InCuI4 [P-3m1, #164] / LDA / atomic volume: 30.8 A^3/atom
ZnMgO2 [P3m1, #156] / PBE+D3(BJ) / relative energy E_rel (reference: Pm structure): -1.25 meV per atom
Al2NCl, sheet, +3% biaxial strain in its plane / PBEsol / ionisation energy: 5.37 eV
GaIn3As3Sb [Pm, #6] / vdW-DF-C09 / calculated bandgap energy: 0.00 eV
B2AlP2Sb [P3m1, #156] / PBE / calculated lowest direct bandgap: 0.850 eV
rock-salt ScN / r2SCAN / bulk modulus B_0: 213 GPa; vs measured: bulk modulus 221 GPa (powder, synchrotron XRD in a diamond anvil cell to 53.9 GPa)
CdCl2-type NiCl2 [R-3m], -3% biaxial strain in the (0001) plane, other dimensions held / PBE+D3(BJ) / average nearest-neighbor distance: 2.356 Å / distance from chlorine to the closest atom in its first coordination shell: 2.356 Å / maximum first-shell bond length around chlorine: 2.356 Å
Zn5SSe3Te [Imm2, #44], +1.5% biaxial strain in the (001) plane / Stillinger-Weber (force field) / atomic volume: 23.7 A^3/atom